Computed values

r2SCAN+D3(BJ) predicts that TiPtS3Se [P3m1, no. 156] (biaxial ε_∥ = +0.8%, (0001) plane) has an a-axis lattice constant of 3.551 Å, a unit cell dimension c of 11.00 Å, a density ρ of 5.779 g/cm^3, a mean nearest-neighbour distance of 2.436 Å, a minimum first-shell coordination distance d_min of Pt of 2.397 Å and a maximum first-shell bond length around platinum of 2.471 Å.

DFT-r2SCAN gives HfGe2 [Cmcm, no. 63] (biaxial ε_∥ = -4.5%, (010) plane) an a-axis lattice constant of 3.614 Å, a b-axis lattice constant of 15.68 Å, a unit cell dimension c of 3.585 Å, a density ρ of 10.59 g/cm^3, a mean nearest-neighbour distance of 2.580 Å and a minimum first-shell coordination distance d_min of Ge of 2.515 Å. Measurements on HfGe2 (Cmcm) find a = 3.815, b = 15.004, c = 3.78 Å (diffraction, on the paper's own axes).

DFT-r2SCAN predicts that Ca2PdAuP2 [Amm2] has an a-axis lattice constant of 8.202 Å, a b-axis lattice constant of 4.154 Å, a unit cell dimension c of 7.176 Å, a density ρ of 6.052 g/cm^3, a mean nearest-neighbour distance of 2.626 Å and an avg. distance from Pd to its 3 NNs of 2.395 Å.

DFT-r2SCAN gives CuIn2 [Fm-3m, no. 225] an a-axis lattice constant of 6.297 Å, a density ρ of 7.798 g/cm^3 and a mean nearest-neighbour distance of 2.727 Å.

DFT-r2SCAN predicts that CaAg2AlS4 [I-42m, no. 121] has an a-axis lattice constant of 6.843 Å, a unit cell dimension c of 7.123 Å, a density ρ of 4.092 g/cm^3 and a mean nearest-neighbour distance of 2.407 Å.

DFT-r2SCAN predicts that SrThF6 [Fm-3m, no. 225] has an a-axis lattice constant of 9.311 Å, a density ρ of 3.568 g/cm^3 and a mean nearest-neighbour distance of 2.260 Å.

DFT-PBEsol predicts that AuGeTe4 [C2/m, no. 12] has an a-axis lattice constant of 12.63 Å, a b-axis lattice constant of 4.175 Å, a unit cell dimension c of 7.085 Å, a density ρ of 8.325 g/cm^3, a mean nearest-neighbour distance of 2.814 Å and a conventional unit cell angle β of 123.6 degrees.

r2SCAN+D3(BJ) predicts that TaS2 [R-3m, no. 166] (biaxial ε_∥ = -1.6%, (0001) plane) has an a-axis lattice constant of 3.308 Å, a unit cell dimension c of 18.24 Å, a density ρ of 7.062 g/cm^3, a mean nearest-neighbour distance of 2.454 Å, a minimum first-shell coordination distance d_min of S of 2.454 Å and a maximum first-shell bond length around sulfur of 2.454 Å. Measurements on unstrained TaS2 (phase not stated) find a density of 6.86 g/cm³.

DFT-r2SCAN gives Ta2Pt3 [Fmmm, no. 69] an a-axis lattice constant of 3.971 Å, a b-axis lattice constant of 3.990 Å, a unit cell dimension c of 20.20 Å, a density ρ of 19.66 g/cm^3, a mean nearest-neighbour distance of 2.778 Å and an avg. distance from Pt to its 12 NNs of 2.839 Å.

DFT-r2SCAN predicts that ramsdellite-type TiO2 has an a-axis lattice constant of 9.403 Å, a b-axis lattice constant of 2.960 Å, a unit cell dimension c of 4.887 Å, a density ρ of 3.901 g/cm^3, a mean nearest-neighbour distance of 1.878 Å and a minimum first-shell coordination distance d_min of O of 1.868 Å. Measurements on it find a = 9.459, b = 2.958, c = 4.902 Å (diffraction, on the paper's own axes) and a density of 3.87 g/cm³ (TiO2-R (ramsdellite)).

DFT-r2SCAN gives 8H-SiC an a-axis lattice constant of 3.078 Å, a unit cell dimension c of 20.13 Å, a density ρ of 3.224 g/cm^3, a mean nearest-neighbour distance of 1.885 Å, a minimum first-shell coordination distance d_min of C of 1.884 Å and a maximum first-shell bond length around carbon of 1.893 Å. In experiments on SiC (P63mc), a = 3.078, c = 20.108 Å (8H). In experiments on SiC (phase not stated), the density is 3.2 g/cm³ (fiber).

DFT-r2SCAN predicts that ScGe [Cmcm, no. 63] (biaxial ε_∥ = +0.8%, (001) plane) has an a-axis lattice constant of 4.040 Å, a b-axis lattice constant of 10.17 Å, a unit cell dimension c of 3.754 Å, a density ρ of 5.065 g/cm^3, a mean nearest-neighbour distance of 2.700 Å and a minimum first-shell coordination distance d_min of Sc of 2.784 Å. Experimentally, ScGe (Cmcm) has a = 4.007, b = 10.06, c = 3.762 Å (powder, diffraction, on the paper's own axes).

r2SCAN+D3(BJ) predicts that SrBi2O4 [C2/m] has an a-axis lattice constant of 19.27 Å, a b-axis lattice constant of 4.328 Å, a unit cell dimension c of 6.036 Å, a density ρ of 7.532 g/cm^3, a mean nearest-neighbour distance of 2.126 Å and a conventional unit cell angle β of 93.90 degrees. In the lab, SrBi2O4 (C2/m) shows a = 19.301, b = 4.356, c = 6.105 Å (X-ray powder diffraction, on the paper's own axes) and a density of 7.392 g/cm³ (from XRD lattice parameters).

DFT-r2SCAN gives SnGe9Si2 [P3m1, no. 156] an a-axis lattice constant of 4.017 Å, a unit cell dimension c of 19.95 Å, a density ρ of 4.934 g/cm^3 and a mean nearest-neighbour distance of 2.451 Å.

DFT-r2SCAN gives Co4ZrTaSi4 [Cmmm, no. 65] (biaxial ε_∥ = -0.8%, (001) plane) an a-axis lattice constant of 5.126 Å, a b-axis lattice constant of 9.542 Å, a unit cell dimension c of 5.192 Å, a density ρ of 8.111 g/cm^3, a mean nearest-neighbour distance of 2.322 Å and a minimum first-shell coordination distance d_min of Ta of 2.807 Å.

DFT-r2SCAN predicts that Hf6NiGe2 [P-62m] (-1% uniaxial strain along [0001]) has an a-axis lattice constant of 7.503 Å, a unit cell dimension c of 3.484 Å, a density ρ of 12.46 g/cm^3, a mean nearest-neighbour distance of 2.731 Å, a minimum first-shell coordination distance d_min of Hf of 2.562 Å and a maximum first-shell bond length around hafnium of 3.484 Å.

DFT-r2SCAN gives ZrS [P4/nmm, no. 129] (biaxial ε_∥ = +1%, (001) plane) an a-axis lattice constant of 3.636 Å, a unit cell dimension c of 5.510 Å, a density ρ of 5.620 g/cm^3, a mean nearest-neighbour distance of 2.640 Å, a minimum first-shell coordination distance d_min of S of 2.640 Å and a maximum first-shell bond length around sulfur of 2.839 Å. As measured, unstrained ZrS (tetragonal, P4/nmm) has a = 3.55, c = 6.31 Å.

r2SCAN+rVV10 predicts that GeSc2Te4 [R-3m, no. 166] (biaxial ε_∥ = +1.5%, (0001) plane) has an a-axis lattice constant of 4.213 Å, a unit cell dimension c of 40.52 Å, a density ρ of 5.381 g/cm^3, a mean nearest-neighbour distance of 2.902 Å, a minimum first-shell coordination distance d_min of Te of 2.844 Å and a maximum first-shell bond length around tellurium of 3.083 Å.

r2SCAN+D3(BJ) predicts that SnPtS4 [P-3m1] has an a-axis lattice constant of 3.597 Å, a unit cell dimension c of 11.15 Å, a density ρ of 5.875 g/cm^3, a mean nearest-neighbour distance of 2.475 Å, a minimum first-shell coordination distance d_min of Pt of 2.398 Å and a maximum first-shell bond length around platinum of 2.398 Å.

DFT-PBEsol predicts that Si4Ge3Sn [Cm] (-1% biaxial strain in the (001) plane) has an a-axis lattice constant of 14.17 Å, a b-axis lattice constant of 3.964 Å, a unit cell dimension c of 6.573 Å, a density ρ of 4.056 g/cm^3, a mean nearest-neighbour distance of 2.394 Å and a minimum first-shell coordination distance d_min of Ge of 2.356 Å.

DFT-r2SCAN gives MgZrIrIn [F-43m] an a-axis lattice constant of 6.597 Å, a density ρ of 9.774 g/cm^3 and a mean nearest-neighbour distance of 2.857 Å.

DFT-r2SCAN gives Ti2AgCu [P4mm, no. 99] an a-axis lattice constant of 3.177 Å, a unit cell dimension c of 6.130 Å, a density ρ of 7.169 g/cm^3 and a mean nearest-neighbour distance of 2.680 Å.

DFT-r2SCAN gives HfTi2AlB [P4/mmm, no. 123] an a-axis lattice constant of 4.289 Å, a unit cell dimension c of 4.492 Å, a density ρ of 6.270 g/cm^3 and a mean nearest-neighbour distance of 2.342 Å.

DFT-r2SCAN gives Al3PAsSb [C222, no. 21] (ε_[010] = -2%, uniaxial) an a-axis lattice constant of 5.812 Å, a b-axis lattice constant of 16.97 Å, a unit cell dimension c of 5.813 Å, a density ρ of 3.575 g/cm^3, a mean nearest-neighbour distance of 2.452 Å and a minimum first-shell coordination distance d_min of Sb of 2.604 Å.